First-principles data

formula & space group & method & result & measured \\
\hline
Bi1 In1 S3 & Pnma, #62 & hybrid DFT (HSE06) & lattice constant a 9.436 Å; lattice constant b 3.925 Å; lattice constant c 13.32 Å; density 5.654 g/cm³; mean distance to the nearest neighbour 2.582 Å; shortest distance between two atoms 2.551 Å & Bi1 In1 S3 (Pnma): a = 9.927, b = 3.889, c = 13.222 Å (film, 500 nm, X-ray diffraction, on the paper's own axes) \\
Ba6 Pt1 Sb2 & P31m, #157 & DFT (r2SCAN) & lattice constant a 9.149 Å; lattice constant c 4.959 Å & - \\